Computed values

optB88-vdW gives Lu2Si2O7 (C2/m) an atomic volume of 12.7 Å3/atom. In the lab, it shows a volume of 12.51 Å³/atom (293 K, diffraction).
DFT (PBE) gives a sheet of PtSSe (+1% biaxial strain in its plane) a mean NN distance of 2.448 angstrom, a height difference Δz between the highest and lowest atoms of 2.592 angstrom, a minimum first-shell distance around Pt of 2.413 angstrom and a distance from Pt to its farthest first-shell neighbor of 2.530 angstrom.
DFT (PBEsol) gives ZnCr2O4 (I41/amd) a CBM effective mass of 0.90 mₑ.
DFT-LDA gives RuIr3Ni2Si3 (P3m1) a density of electronic states g(E) within roughly 0.2 eV on either side of the Fermi level of 0.680 states/eV per atom.
PET-MAD-S 1.6 (machine-learned potential) gives Sn2CGe (Cm) a formation energy of 0.61 eV/atom.
PET-OMat-S (machine-learned potential) gives V2CO (R-3m) an arithmetic mean of the Voigt and Reuss shear moduli of 100.4 GPa, an E_VRH of 255.7 GPa, a C11 of 330.6 GPa, a C12 of 126.3 GPa, a C13 of 112.9 GPa and a C33 of 329.6 GPa.
DFT (PBEsol) predicts that CoNi3Al4 (P4/mmm) (+0.75% (001) biaxial strain) has an atomic volume of 11.7 Å3/atom.
MACE-MPA-0 (machine-learned potential) predicts that zinc blende SiC has a ΔE relative to Cm of -668.6 meV per atom.